r2SCAN run on intermetallic FeCo₅Ga₄ in P4/mmm, no. 123, biaxial ε∥ = +0.8%, (100) plane finished: density of states N(E) averaged over approximately EF ± 0.2 eV = 0.342 states/eV per atom, electron spin polarization in an energy window around EF = 42.02 %, max. atomic spin moment ms = 2.985 μB
SevenNet-0+D3(BJ) (machine-learned potential) run on Pb2AlTaO6 in Fm-3m finished: G_Hill = 86.45 GPa, E_VRH = 224.5 GPa, C11 = 279.7 GPa, C12 = 138.7 GPa, C44 = 99.04 GPa, isotropic Poisson ratio (VRH) = 0.298
r2SCAN run on ZnInGaO4 in Imma finished: cell volume per atom = 11.6 Å^3/atom
v2-sregTM run on intermetallic WNi₃ in P6₃/mmc, no. 194, biaxial ε∥ = +1.2%, (112̄0) plane finished: density of states N(E) averaged over approximately EF ± 0.2 eV = 0.936 states/eV per atom
LDA run on L12 TiCo3 in Pm-3m, +3% biaxial strain in the (110) plane, other dimensions held finished: density of states N(E) averaged over approximately EF ± 0.2 eV = 1.466 states/eV per atom, average band velocity magnitude at EF = 2.282 10⁵ m/s, electron spin polarization in an energy window around EF = -12.10 %, max. atomic spin moment ms = 0.156 μB
PET-OMat-S+D3(BJ) (machine-learned potential) run on C₆HBr₂N₃O₆ in C2, no. 5, at 1.5 GPa finished: cell volume per atom = 12.6 Å^3/atom [experiment: C6HBr2N3O6 (C2) at ambient pressure: volume 14.61 Å³/atom (296 K, diffraction)]
PBEsol run on In₇PAs₄Sb₂ in R3m, no. 160 finished: min. optical phonon freq. at Γ (imag. as negative) = 22.31 cm^-1
r2SCAN run on intermetallic V₄Nb in R3̄m, no. 166 finished: cell volume per atom = 14.3 Å^3/atom
EAM (force field) run on intermetallic W₂Co₃Al₃ in P4mm, no. 99 (remark: doubtful: it relaxed to a cell whose proportions differ from the given one's by over 8%) finished: min. optical phonon freq. at Γ (imag. as negative) = 102.9 cm^-1
r2SCAN run on iron silver germanide Fe₂Ag₃Ge in P6₃/mmc, no. 194 finished: computed Eg = 0.00 eV
r2SCAN+rVV10 run on HfReS₂Se₂ in P3̄m1, no. 164 (remark: doubtful) finished: E_form = -0.94 eV per atom
SevenNet-0 (machine-learned potential) run on ordered Sn₀.₅Ge₀.₁₂₅Si₀.₃₇₅ in Cm, no. 8 finished: cell volume per atom = 28.1 Å^3/atom